Simulation summary

At the Boltzmann equation in r²SCAN level, tetragonal Zn6GeO8 (P-42m) (temperature: 300) shows an orientationally averaged κ_lat at room temperature from r2SCAN of 17.3 W/mK, a smallest eigenvalue of the κ_L tensor at room temperature (r2SCAN-BTE) of 15.90 W/mK, a r2SCAN Boltzmann-transport lattice thermal conductivity anisotropy (highest/lowest direction) at room temperature of 1.13, a mean ratio of phonon line width to phonon frequency at room temperature (DFT-BTE, r2SCAN) of 1.00 % and a coherence fraction κ_C/(κ_P + κ_C) at room temperature from r2SCAN BTE calculations of 1.27 %.
According to Boltzmann equation in r²SCAN, orthorhombic AlZn3PS3 (Amm2) (temperature: 300) has an orientationally averaged κ_lat at room temperature from r2SCAN of 16.8 W/mK, a smallest eigenvalue of the κ_L tensor at room temperature (r2SCAN-BTE) of 15.72 W/mK, a r2SCAN Boltzmann-transport lattice thermal conductivity anisotropy (highest/lowest direction) at room temperature of 1.17, a mean ratio of phonon line width to phonon frequency at room temperature (DFT-BTE, r2SCAN) of 1.16 % and a coherence fraction κ_C/(κ_P + κ_C) at room temperature from r2SCAN BTE calculations of 0.69 %.
At the Boltzmann equation in r²SCAN level, orthorhombic BeSiAsP (Pmm2) (temperature: 300) shows an orientationally averaged κ_lat at room temperature from r2SCAN of 122.4 W/mK, a smallest eigenvalue of the κ_L tensor at room temperature (r2SCAN-BTE) of 87.61 W/mK, a r2SCAN Boltzmann-transport lattice thermal conductivity anisotropy (highest/lowest direction) at room temperature of 1.70, a mean ratio of phonon line width to phonon frequency at room temperature (DFT-BTE, r2SCAN) of 0.26 % and a coherence fraction κ_C/(κ_P + κ_C) at room temperature from r2SCAN BTE calculations of 0.03 %.
According to Boltzmann equation in r²SCAN, tetragonal WRbSbO6 (P4_122) (temperature: 300) has an orientationally averaged κ_lat at room temperature from r2SCAN of 1.78 W/mK, a smallest eigenvalue of the κ_L tensor at room temperature (r2SCAN-BTE) of 1.58 W/mK, a r2SCAN Boltzmann-transport lattice thermal conductivity anisotropy (highest/lowest direction) at room temperature of 1.38, a mode-averaged phonon linewidth normalized by frequency at room temperature with the r2SCAN meta-GGA of 5.0 % and a coherence fraction κ_C/(κ_P + κ_C) at room temperature from r2SCAN BTE calculations of 36.00 %.
According to Boltzmann equation in r²SCAN, orthorhombic ScSbO4 (Cmmm) (temperature: 300) has an orientationally averaged κ_lat at room temperature from r2SCAN of 34.3 W/mK, a smallest eigenvalue of the κ_L tensor at room temperature (r2SCAN-BTE) of 19.92 W/mK, a r2SCAN Boltzmann-transport lattice thermal conductivity anisotropy (highest/lowest direction) at room temperature of 2.64, a mean ratio of phonon line width to phonon frequency at room temperature (DFT-BTE, r2SCAN) of 0.94 % and a coherence fraction κ_C/(κ_P + κ_C) at room temperature from r2SCAN BTE calculations of 0.81 %.
At the Boltzmann equation in r²SCAN level, orthorhombic AuCs3Si4 (Pmmn) (temperature: 300) shows an orientationally averaged κ_lat at room temperature from r2SCAN of 0.52 W/mK, a smallest eigenvalue of the κ_L tensor at room temperature (r2SCAN-BTE) of 0.34 W/mK, a r2SCAN Boltzmann-transport lattice thermal conductivity anisotropy (highest/lowest direction) at room temperature of 2.15, a mean ratio of phonon line width to phonon frequency at room temperature (DFT-BTE, r2SCAN) of 5.22 % and a coherence fraction κ_C/(κ_P + κ_C) at room temperature from r2SCAN BTE calculations of 13.06 %.
According to Boltzmann equation in r²SCAN, AlBO3 (C2/c) (temperature: 300) has an orientationally averaged κ_lat at room temperature from r2SCAN of 33.2 W/mK, a smallest eigenvalue of the κ_L tensor at room temperature (r2SCAN-BTE) of 27.37 W/mK, a r2SCAN Boltzmann-transport lattice thermal conductivity anisotropy (highest/lowest direction) at room temperature of 1.59, a mean ratio of phonon line width to phonon frequency at room temperature (DFT-BTE, r2SCAN) of 0.60 % and a coherence fraction κ_C/(κ_P + κ_C) at room temperature from r2SCAN BTE calculations of 2.00 %.
According to Boltzmann equation in r²SCAN, MgAlSiP3 (C222) (temperature: 300) has an orientationally averaged κ_lat at room temperature from r2SCAN of 34.6 W/mK, a smallest eigenvalue of the κ_L tensor at room temperature (r2SCAN-BTE) of 30.69 W/mK, a r2SCAN Boltzmann-transport lattice thermal conductivity anisotropy (highest/lowest direction) at room temperature of 1.28, a mean ratio of phonon line width to phonon frequency at room temperature (DFT-BTE, r2SCAN) of 0.42 % and a coherence fraction κ_C/(κ_P + κ_C) at room temperature from r2SCAN BTE calculations of 0.80 %.
At the Boltzmann equation in r²SCAN level, monoclinic PtCo2Cs2Te6 (P2_1/c) (temperature: 300) shows an orientationally averaged κ_lat at room temperature from r2SCAN of 0.84 W/mK, a smallest eigenvalue of the κ_L tensor at room temperature (r2SCAN-BTE) of 0.40 W/mK, a r2SCAN Boltzmann-transport lattice thermal conductivity anisotropy (highest/lowest direction) at room temperature of 2.87, a mean ratio of phonon line width to phonon frequency at room temperature (DFT-BTE, r2SCAN) of 2.50 % and a coherence fraction κ_C/(κ_P + κ_C) at room temperature from r2SCAN BTE calculations of 14.00 %.
At the Boltzmann equation in r²SCAN level, zinc-blende CdS (F-43m) (temperature: 300) shows an orientationally averaged κ_lat at room temperature from r2SCAN of 15.2 W/mK, a smallest eigenvalue of the κ_L tensor at room temperature (r2SCAN-BTE) of 15.16 W/mK, a r2SCAN Boltzmann-transport lattice thermal conductivity anisotropy (highest/lowest direction) at room temperature of 1.00, a mean ratio of phonon line width to phonon frequency at room temperature (DFT-BTE, r2SCAN) of 0.80 % and a coherence fraction κ_C/(κ_P + κ_C) at room temperature from r2SCAN BTE calculations of 0.69 %. Experiment gives CdS (P63mc) a thermal conductivity of 20 W/(m K) (300 K, approximate).
According to Boltzmann equation in r²SCAN, tetragonal LiAlO2 (lithium aluminate) (I-42d) (temperature: 300) has an orientationally averaged κ_lat at room temperature from r2SCAN of 30.0 W/mK, a smallest eigenvalue of the κ_L tensor at room temperature (r2SCAN-BTE) of 26.27 W/mK, a r2SCAN Boltzmann-transport lattice thermal conductivity anisotropy (highest/lowest direction) at room temperature of 1.43, a mean ratio of phonon line width to phonon frequency at room temperature (DFT-BTE, r2SCAN) of 0.70 % and a coherence fraction κ_C/(κ_P + κ_C) at room temperature from r2SCAN BTE calculations of 2.00 %. Experimentally, LiAlO2 (P41212) has a thermal conductivity of 13.5 W/(m K) (300 K, experimental value quoted from Ortiz et al.).
At the Boltzmann equation in r²SCAN level, triclinic RaSiO3 (P-1) (temperature: 300) shows an orientationally averaged κ_lat at room temperature from r2SCAN of 0.77 W/mK, a smallest eigenvalue of the κ_L tensor at room temperature (r2SCAN-BTE) of 0.64 W/mK, a r2SCAN Boltzmann-transport lattice thermal conductivity anisotropy (highest/lowest direction) at room temperature of 1.48, a mean ratio of phonon line width to phonon frequency at room temperature (DFT-BTE, r2SCAN) of 3.42 % and a coherence fraction κ_C/(κ_P + κ_C) at room temperature from r2SCAN BTE calculations of 29.17 %.